alpha-NiMoO₄ by r2SCAN -> volume 12 Å³ per atom
In (P6₃/mmc, No. 194) by SCAN -> volume 26 Å³ per atom; vs measured: In (I4/mmm): volume 26.14 Å³/atom (diffraction)
Cu₂SiP₂ (I-42d, No. 122) by SOGGA11-X -> calculated smallest direct gap 0.408 eV
MoIr₈ (I4/mmm, No. 139) by MS0 (remark: doubtful: it includes the strain energy of another functional's geometry) -> formation energy -0.1 eV per atom
LaGe (Cmcm) by r2SCAN -> density 6.479 g/cm³, mean distance to the nearest neighbour 2.944 Å, lattice constant a 4.628 Å, lattice constant b 11.35 Å, lattice constant c 4.127 Å, mean distance from the La site to its 7 nearest neighbours 3.239 Å
CoPt₇ (I4/mmm, No. 139), biaxial ε∥ = +1.6%, (001) plane by AM05 -> magnetic moment 0.4 μB per atom
Pt₂ZnPb₂ (P-3m1, No. 164) by LDA -> volume 21 Å³ per atom
YRhP (I4₁md, No. 109) by r2SCAN -> formation energy -1.4 eV per atom
MgCd₂Zn₃Te₆ (Cm, No. 8) by r2SCAN -> electron effective mass 0.12 electron masses
SrCaCo2In8 (Pmm2) by PET-OMat-S (machine-learned potential) -> bulk modulus 53 GPa
Zn2AlBiO6 (R3) by PBEsol -> electron effective mass 0.20 electron masses
LiYbSe₂ (R-3m, No. 166), in the LiYbS₂ lattice by PBEsol -> mean distance to the nearest neighbour 2.635 Å, mean distance from the Se site to its 6 nearest neighbours 2.662 Å